- Ga3PAsSb (space group #20): GGA-PBEsol bulk modulus B 67 GPa
- Na2YBiO4 (space group P2/m), at 7.5 GPa: SevenNet-l3i5 (machine-learned potential) volume per atom 13.6 Å³ per atom
- CrPt4Pd (space group Pmmm): r²SCAN volume per atom 14.9 Å³ per atom
- Mg2ScZn (space group #216): DFT-LDA ΔHf -0.15 eV per atom
- Mg3Rh2Ir (space group Cmmm): DFT-LDA volume per atom 14.3 Å³ per atom
- Mg2BiS (space group #166): AM05+SOC electronic DOS in a window of about ±0.2 eV centered on the Fermi energy 0.232 states/eV per atom
- Si4C3Ge (space group #215), +3% biaxial (001) strain at constant perpendicular cell length: r2SCAN+D3(BJ) (remark: doubtful: the k-mesh, or the interpolation on it, may be too coarse) electronic DOS in a window of about ±0.2 eV centered on the Fermi energy 0.091 states/eV per atom
- BeCd2Se3 (space group #156): GGA-PBEsol minimum optical phonon frequency ω_min at the Γ point (imaginary modes negative) 23.17 cm⁻¹
- La2Pd2O3N (space group #69): r²SCAN (remark: without LO-TO splitting) highest-frequency Γ mode without LO–TO splitting 650 cm⁻¹
- W2Al (space group #139): HSE ΘD (elastic) 366.3 K
- Ni7Al (space group #139), -1.5% biaxial strain parallel to (100): PBEsol+SOC total magnetic moment per atom 0.31 μ_B/atom
- Sc3MgAg2 (space group #123): HSE minimum optical phonon frequency ω_min at the Γ point (imaginary modes negative) 75.32 cm⁻¹
- ZrIrGa5 (space group #123): GGA-PBEsol (remark: without LO-TO splitting) highest-frequency Γ mode without LO–TO splitting 253 cm⁻¹
- Hf3Au6Zn2Ga (space group #71), cell parameters taken from Hf3Rh6Zn2Ga: GGA-PBEsol (remark: without LO-TO splitting) highest-frequency Γ mode without LO–TO splitting 213 cm⁻¹
- Cs2K2Cd4AsP3 (space group #8): HISS harmonic mean of the directional hole effective masses 0.174 m₀, ΔE_mix vs. P-3m1 CsKCd2P2 and P-3m1 CsKCd2As2 2.275 meV/atom
- Si3Ge2Sn (space group #119): vdW-DF3-opt2 volume per atom 23.3 Å³ per atom
- ScGe (space group #63), -0.8% biaxial strain parallel to (001): r²SCAN (remark: without LO-TO splitting) highest-frequency Γ mode without LO–TO splitting 270 cm⁻¹
- Gd2Ni2Si5Ge (space group #38): HSE03 computed bandgap energy 0.00 eV
- Ge4Si3C (space group #6), -3.6% biaxial (100) strain at constant perpendicular cell length: optB88-vdW electronic DOS in a window of about ±0.2 eV centered on the Fermi energy 0.146 states/eV per atom
- La2Pt2SbP (space group #156): r²SCAN out-of-plane (c-axis) ρλ product 94.00 10⁻¹⁶ Ω m²
- pyrite-type PtSb2 (space group #205), -2.25% biaxial (001) strain at constant perpendicular cell length: SevenNet-0 (machine-learned potential) (remark: without LO-TO splitting) highest-frequency Γ mode without LO–TO splitting 170 cm⁻¹; vs experiment: unstrained PtSb2 (Pa-3): highest zone-centre phonon 202 cm⁻¹ (single crystal, 295 K, far-infrared reflectivity)
- CaB2C2 (space group #140): PBEsol+D3 ΔHf -0.37 eV per atom
- In2Al2SbAs3 (space group #115), uniaxially strained by +0.75% along [001]: PBEsol+D3+SOC (remark: doubtful: the gap is so narrow that the bands may be crossed or inverted) computed minimum direct band gap 0.033 eV
- NaCd2AlS4 (space group #121): r²SCAN ΔHf -1.13 eV per atom
- RbKBaSrI6 (space group #146): WC volume per atom 50.1 Å³ per atom
- Al2B3As3Sb2 (space group Imm2), at 8 GPa: r²SCAN (remark: without LO-TO splitting) highest-frequency Γ mode without LO–TO splitting 649 cm⁻¹
- B2NP (space group #31), P = 6 GPa: GGA-PBEsol minimum optical phonon frequency ω_min at the Γ point (imaginary modes negative) 205.6 cm⁻¹
- Y3SbTe2 (space group #164), cell parameters taken from In3SbTe2: SCAN electronic DOS in a window of about ±0.2 eV centered on the Fermi energy 0.471 states/eV per atom
- Sr3CaS2O2 (space group P4/mmm): MACE-MPA-0 (machine-learned potential) (remark: doubtful: the cell and its end members may not have kept one structure) ΔE_mix vs. Pm-3m Sr3CaO4 and Pm-3m Sr3CaS4 239.2 meV/atom
- thortveitite-type Sc2Ge2O7: GGA-PBEsol (remark: without LO-TO splitting) highest-frequency Γ mode without LO–TO splitting 993 cm⁻¹
- ordered NaBr0.75Cl0.25 (space group #38): GGA-PBEsol total (electronic + ionic) dielectric constant 3.8
- KGaGeSe4 (space group #82): r²SCAN mass per unit volume 3.948 g/cc, average nearest-neighbor distance ⟨dNN⟩ 2.500 Å, unit cell dimension a 6.928 Å, lattice parameter c 8.715 Å, average nearest-neighbor distance around Se (CN = 2) 2.401 Å; vs experiment: KGaGeSe4 (monoclinic): density 4.136 g/cm³ (calculated from X-ray cell)